TaIrGa5 (P4/mmm), on the lattice of ZrIrGa5
functional: r2SCAN
average nearest-neighbor distance ⟨dNN⟩: 2.634 Å
average Ta-site bond length (14 nearest neighbors): 2.959 Å

CsNaK2I4 (P2/m, no. 10)
functional: HISS
electron effective mass m*: 0.35 m_0

HfZr5Rh4Cu2 (I4mm, no. 107)
functional: r2SCAN
average DOS within approximately ±0.4 eV of the Fermi level: 0.787 states/eV per atom
highest zone-center phonon frequency of the computed cell: 208.9 cm^-1
ΔE_mix vs. P4/mmm Hf3Rh2Cu and P4/mmm Zr3Rh2Cu: 2.896 meV per atom

SrNi2Al9 (P6/mmm, no. 191)
functional: PBEsol
average DOS within approximately ±0.4 eV of the Fermi level: 0.349 states/eV per atom

MgSc2HfO6 (R3, no. 146)
functional: r2SCAN
remark: doubtful
electron effective mass m*: 2.32 m_0

AgCuSb (F-43m, no. 216), -3% biaxial strain in the (001) plane
functional: r2SCAN
average DOS within approximately ±0.2 eV of the Fermi level: 0.333 states/eV per atom
mean Fermi speed: 9.804 10⁵ m/s
average in-plane normal stress (+ tensile, − compressive): -2.722 GPa

Ba2V3O9 (P2_1, no. 4), +0.75% uniaxial strain along [001]
functional: HSE06
volume: 15 Å3/atom
measured: unstrained Ba2V3O9 (P21): volume 14.70 Å³/atom (diffraction)

InAl2BN4 (P-42m, no. 111), +3% biaxial strain in the (001) plane, other dimensions held
functional: r2SCAN
energy difference ΔE with respect to the unstrained lattice: 26.27 meV per atom
average in-plane normal stress (+ tensile, − compressive): 13.21 GPa